Net moment: theory against experiment

α-Fe2O3: calculated: r2SCAN 0 μB/atom; HSE12s 2 μB/atom; revPBE 0 μB/atom; PBE 0 μB/atom; HSE06 0 μB/atom; PBEsol 0 μB/atom; PBE0 0 μB/atom; LDA 1.364 μB/atom | experiment: 0.002 μB (saturation moment per atom, α (hematite), in a saturating field, along perpendicular to [111], weak ferromagnetic moment of canted antiferromagnet)
UPTe (I4/mmm): calculated: HISS 0.724 μB/atom; PBE 0 μB/atom; HSE06 0.665 μB/atom; HSE03 0.682 μB/atom; LDA 0.457 μB/atom; PBEsol 0.497 μB/atom; rVV10 0.518 μB/atom; r2SCAN 0.629 μB/atom | experiment: 0.4567 μB (saturation moment per atom, 5 K, spontaneous moment from easy-axis magnetisation)
Co2NbSn (Fm-3m): calculated: HSE06 0.747 μB/atom; PBEsol 0.412 μB/atom; vdW-DF-cx 0.413 μB/atom; r2SCAN 0.748 μB/atom; r2SCAN+rVV10 0.748 μB/atom; HISS 0.75 μB/atom; LDA 0.351 μB/atom; MS2 0.745 μB/atom | experiment: 0.13 μB (saturation moment per atom, L2_1)
PrCo2B2 (I4/mmm): calculated: HISS 0.369 μB/atom; PBEsol 0.357 μB/atom; MGGAC 0.423 μB/atom; PBEsol+U 0.418 μB/atom; HSE06 0.369 μB/atom; PBEsol+SOC 0.353 μB/atom | experiment: 0.334 μB (saturation moment per atom)